Simulation summary

crystal	symmetry	theory	result	observed
GaIn4La15	P4/mmm, No. 123	r2SCAN	average Bader charge of La 0.57 e; average Bader charge of In -1.72 e; average Bader charge of Ga -1.68 e	-
Au3MgCa3	Cmcm, No. 63	r2SCAN	reflectance (λ = 450 nm) 66 %; reflectance (λ = 550 nm) 65 %; reflectance (λ = 633 nm) 69 %; reflectance (λ = 650 nm) 70 %	-
AlSO2Cl3	P-1	r²SCAN+rVV10	cell volume per atom 22 Å^3/atom	volume = 22.58 Å³/atom (168 K, diffraction)
Rb2SiO3	P21/c, No. 14	r2SCAN	cell volume per atom 19 Å^3/atom	volume = 19.01 Å³/atom (diffraction)
Ni4YbB	P6/mmm, No. 191	r2SCAN	inverse volume compressibility 166 GPa	-
Zn2PtBa	R3m, No. 160	r2SCAN	Fermi-level DOS including spin-orbit effects 0.55 per eV per atom	-
AgInO5Se	C2/c, No. 15	r2SCAN	hole effective mass along [010] 2.9 m₀; hole effective mass at 16 degrees from the crystallographic c direction 4.2 m₀; m_h* (16° from a*) 6.5 m₀	-
MgRa2B6O12	R-3, No. 148	r2SCAN	energy above the hull (EAH) 0.0 meV atom⁻¹; cohesive energy of the solid 6.45 eV per atom; ρ 4.86 g/cm3; formation energy E_f calculated with spin–orbit coupling (SOC) -2.837 eV per atom	-